1. h-boron nitride: GW (G0W0@PBE) calculated VBM–CBM gap 4.9 eV [measured: band gap = 6.4 eV (hexagonal, approximate)]
2. ordered ZnS0.5Se0.5 (space group Cm, #8): HSE06@PBE calculated VBM–CBM gap 2.8 eV
3. cubic boron arsenide, strained +2.25% in shear between [110] and [001]: GW (G0W0@PBE) calculated VBM–CBM gap 1.7 eV [measured: unstrained BAs (cubic (zinc blende), F-43m): band gap = 1.82 eV (single crystal, 300 K, UV-visible absorption)]
4. Ga2PAs (space group Pmn21), -2% biaxial strain in the (001) plane: GW (G0W0@PBE) (remark: doubtful: the k-points may have missed a band edge, or a crossing of bands) calculated VBM–CBM gap 1.7 eV [measured: unstrained Ga2PAs (alloy, F-43m): band gap = 2.0 eV (300 K)]